{"compound": "orthorhombic Cu2BaSe2", "system": "biaxially strained by +1.2% in the (001) plane", "method": "hybrid DFT (HSE06)", "calculated band gap [eV]": 1.72, "experiment": "Cu2BaSe2 (Pnma): optical gap 1.8 eV (roughly, at room temperature, by optical transmission and diffuse reflectance, on a polycrystal)"}
{"compound": "orthorhombic NiTiSi2", "space_group": "Pmn21, orthorhombic", "method": "HISS+SOC", "calculated band gap [eV]": 0.00}